Calculated properties

r²SCAN+rVV10 gives Ga2PSb [I-42d, tetragonal] a formation energy per atom of -0.33 eV atom⁻¹.
r²SCAN predicts that CLa3Sb [P4/mbm, tetragonal] has a formation energy per atom of -0.72 eV atom⁻¹.
vdW-DF3-opt2 gives AsTeSe2 [P1] a formation energy per atom of 0.02 eV atom⁻¹.
GGA-PBEsol predicts that Sc16MnAl47 [I4/mmm] has a formation energy per atom of -0.46 eV atom⁻¹.
HSEsol gives Hg3Mg8Se12Sr [P1, triclinic] a formation energy per atom of -1.16 eV atom⁻¹.
r²SCAN gives Hf2ZrSnN [Cmcm] a formation energy per atom of -1.06 eV atom⁻¹.
GGA-PBEsol predicts that La2S5Sn [Pbam, orthorhombic] has a formation energy per atom of -1.60 eV atom⁻¹.
r²SCAN predicts that RhTa3 [Pm-3n, cubic] has a formation energy per atom of -0.36 eV atom⁻¹.
r²SCAN predicts that AsCaSc [I4/mmm, tetragonal] has a formation energy per atom of -1.13 eV atom⁻¹.
r²SCAN+rVV10 predicts that Be2CdTe3 [Cc, monoclinic] has a formation energy per atom of -0.45 eV atom⁻¹.
r²SCAN predicts that G-phase Al16Ni7Zr6 has a formation energy per atom of -0.68 eV atom⁻¹.
r²SCANh gives Ag7Cd4NaS16Si4 [P1, triclinic] a formation energy per atom of -0.67 eV atom⁻¹.
HSE gives MoO5Y2 [Pnma, orthorhombic] a formation energy per atom of -2.99 eV atom⁻¹.
HSEsol gives Cd8HgMg7Se8Te8 [P1, triclinic] a formation energy per atom of -0.86 eV atom⁻¹.
r²SCAN+rVV10 predicts that Cl2CsI [R-3m, rhombohedral] has a formation energy per atom of -1.38 eV atom⁻¹. When Cl2CsI (R-3m) is measured, the formation enthalpy is -511 kJ/mol (powder, reaction calorimetry with aqueous silver nitrate).
r²SCAN predicts that AsGeNi5 [P63cm, hexagonal] has a formation energy per atom of -0.22 eV atom⁻¹.
r²SCAN+U predicts that Ni15FeSi8O32 [C2/m] has a formation energy per atom of -2.06 eV atom⁻¹.
r²SCAN+U gives Fe3O4 [Imma, orthorhombic] a formation energy per atom of -1.65 eV atom⁻¹. Measurements on Fe3O4 (magnetite, Fd-3m) find a formation enthalpy of -1120.9 kJ/mol (298 K).
r²SCAN predicts that Mg2O8Ti3 [P63mc, hexagonal] has a formation energy per atom of -3.21 eV atom⁻¹.
r²SCAN+rVV10 predicts that luzonite-type As4GaIn3 [P-43m, cubic] has a formation energy per atom of -0.37 eV atom⁻¹.
r²SCAN+rVV10 gives ferroelectric Bi2O9SrTa2 a formation energy per atom of -2.66 eV atom⁻¹.
r²SCAN gives C15 Cr2Hf (nonmagnetic calculation) a formation energy per atom of 0.10 eV atom⁻¹.
r²SCAN+rVV10 gives Mg3O6W [R3, rhombohedral] a formation energy per atom of -2.81 eV atom⁻¹.
r²SCAN+rVV10 predicts that CuGa2LiTe4 [I-4, tetragonal] has a formation energy per atom of -0.51 eV atom⁻¹.